* tetragonal AgBrF5 [No. 83]: r2SCAN+rVV10 E_form -1.05 eV/atom
* trigonal CuScP2Se6 [No. 163]: r2SCAN+rVV10 density 4.61 g/cc, energy relative to competing phases 7 meV atom⁻¹, E_coh per atom 3.76 eV/atom
* CsCaLaTe3 [Cmcm]: PBE net magnetization 0.00 μB/atom
* hexagonal Co3InGe2 [No. 191]: r²SCAN shear modulus of elasticity 92 GPa, Young's modulus E 233 GPa
* ZnCr2O4 [Fd-3m]: r2SCAN+U calculated smallest direct gap 3.09 eV
* trigonal KTaF6 [No. 163]: r²SCAN net magnetization 0.00 μB/atom
* tetragonal BaZn2Ge2 [No. 139]: r²SCAN density 6.36 g/cc, energy relative to competing phases -35 meV atom⁻¹, DOS at the Fermi level 0.14 per eV per atom
* B2 LaZn: r²SCAN E_form -0.33 eV/atom [lab value: formation enthalpy = -60 kJ/mol (give or take 0.053, at 298 K, by solution calorimetry in tin)]
* Tl4I3Br [Im-3m]: r2SCAN+rVV10 density 7.52 g/cc, energy relative to competing phases 18 meV atom⁻¹, E_coh per atom 2.67 eV/atom
* orthorhombic RuBeSi [No. 43]: PBE E_form -0.62 eV/atom
* monoclinic Ba2BiO4 [No. 12], spin-restricted: r²SCAN E_form -2.23 eV/atom
* monoclinic CaNiCr2O6 [No. 15]: PBE largest atom-resolved magnetic moment 1.36 μ_B, Js 0.19 T, energy of the lowest non-ferromagnetic order relative to the ferromagnetic state -143 meV per magnetic atom
* cubic YbYH3 [No. 227]: r²SCAN net magnetization 0.20 μB/atom
* Na2CrTiO4 [C2/m]: r2SCAN+U (remark: the magnetic order is undecided) largest atom-resolved magnetic moment 2.44 μ_B, Js 0.28 T, energy of the lowest non-ferromagnetic order relative to the ferromagnetic state -26 meV per magnetic atom
* cubic Pd2HgIn [No. 225]: r²SCAN bulk modulus K 134 GPa
* trigonal LuRu2C2 [No. 164]: r²SCAN density 10.65 g/cc, energy relative to competing phases 75 meV atom⁻¹, E_coh per atom 6.63 eV/atom, DOS at the Fermi level 0.56 per eV per atom
* orthorhombic PbSc2S4 [No. 62]: r2SCAN+rVV10 average volume per atom 21.4 A^3/atom [lab value: volume = 21.40 Å³/atom (diffraction)]
* hexagonal CoO [No. 194]: r2SCAN+U largest atom-resolved magnetic moment 2.58 μ_B, Js 0.00 T, energy of the lowest non-ferromagnetic order relative to the ferromagnetic state -65 meV per magnetic atom [lab value: CoO (NaCl type, Fm-3m): ordered moment = 3.8 μB (for Co, extrapolated to 0 K)]
* tetragonal LiLaAl3 [No. 107]: r²SCAN average volume per atom 20.9 A^3/atom
* monoclinic Cu3Fe(CN)4 [No. 8]: r²SCAN E_form 0.41 eV/atom
* tetragonal LiTbMgHg4 [No. 119]: PBEsol E_form -0.43 eV/atom
* orthorhombic Sb2Si2O7 [No. 44]: HSE06 calculated smallest direct gap 5.59 eV, density 2.63 g/cc, energy relative to competing phases 43 meV atom⁻¹
* RbAgAu2Te2 [Cmme]: r2SCAN+rVV10 E_form -0.38 eV/atom
* Rb2(OH)2·H2O [Imm2]: r2SCAN+rVV10 density 3.02 g/cc, energy relative to competing phases 26 meV atom⁻¹, E_coh per atom 3.52 eV/atom